First-principles data

1. MoWN2 (11-20) in #156, 4.4 Å film: PBEsol surface energy γ 1.62 J m⁻²
2. RuLuB4 in #55, C substituting for B (site 1 of 4), 6.25% C: PBEsol DOS within ~0.4 eV of EF 0.237 states/eV per atom
3. ZnMgO2 in #166, neutral missing O atom (next to 6 Mg), 32-atom cell: HSE06@PBE computed maximum bandgap in the neighbourhood of the Fermi energy 1.772 eV, computed electronic gap between occupied and empty levels 1.174 eV; vs expt.: ZnMgO2 (alloy, P63mc): band gap 4.5 eV (film)
4. γ-Y2Si2O7 in P21/c, (010) surface, 5.4 Å film: r2SCAN computed band gap Eg 4.30 eV